At the HSE06 level, Rb2CrSe2 [Immm] shows a calculated energy band gap of 2.64 eV.
At the HSE06 level, ximengite (bismuth phosphate) shows a calculated energy band gap of 5.78 eV. Measurements on BiPO4 (phase not stated) find a band gap of 4.2 eV (approximate value).
At the r2SCAN+U+rVV10 level, LaFeSnO5 [Pbam] shows a calculated energy band gap of 2.42 eV.
At the DD-r2SCANH with spin-orbit coupling level, Re3HSe4 [P-1] shows a calculated energy band gap of 1.82 eV.
According to r2SCAN+rVV10, CuAlTe4 [P2_1/c] (non-spin-polarized) has a calculated energy band gap of 0.63 eV.
At the r2SCAN level, LiSr2LaBe2(CO3)6 [C2] shows a calculated energy band gap of 5.24 eV.
At the r2SCAN+U level, MnO (manganese(II) oxide) [P6_3/mmc] shows a calculated energy band gap of 1.73 eV. Measurements on MnO (Fm-3m) find a band gap of 3.6 eV.
At the r2SCAN+rVV10 level, FeIn2SiSe6 [C2] shows a calculated energy band gap of 0.45 eV.
According to HSE06, Cr2Mo4O9 [P-3c1] has a calculated energy band gap of 1.74 eV.
At the HSE06 level, Be6AsP3 [P-3m1] shows a calculated energy band gap of 1.49 eV.
At the HSE06 level, Ba4Mn2Hf2O11 [P4_2/mmc] shows a calculated energy band gap of 2.09 eV.
According to DD-RSH-CAM with spin-orbit coupling, BeAlZrBO6 [P-1] has a calculated energy band gap of 7.31 eV.
According to r2SCAN, GeNb4Te8 [Imm2] has a calculated energy band gap of 0.00 eV.
According to r2SCAN, Y2CuHfO6 [P2_1/m] has a calculated energy band gap of 0.91 eV.
At the r2SCAN level, TiVMn3Sn [P3m1] shows a calculated energy band gap of 0.00 eV.
At the r2SCAN level, Al17O21N3 [P1] shows a calculated energy band gap of 4.98 eV.
At the HSE06 level, ZnGe2(NH3)2(CH3)2SeS3 [P1] shows a calculated energy band gap of 3.59 eV.
At the HSE06 level, o′-phosphorus pentoxide [Pnma] shows a calculated energy band gap of 7.25 eV. Experimentally, P2O5 (amorphous) has an optical gap of 8.6 eV (UV absorption edge).
According to r2SCAN+rVV10, IrV2O7 [P21/m] has a calculated energy band gap of 0.00 eV.
At the HSEsol level, LiTi(HF2)F4 [P-1] shows a calculated energy band gap of 4.32 eV.
At the r2SCAN+rVV10 level, TaNb2Se5 [P6_3/mmc] shows a calculated energy band gap of 0.00 eV.
At the PBEsol level, CaSn2 [R-3m] shows a calculated energy band gap of 0.00 eV.
According to HSE06, PaFe2Al [Fm-3m] has a calculated energy band gap of 0.00 eV.
According to r2SCAN+rVV10, In8As7P [F-43m] has a calculated energy band gap of 0.23 eV.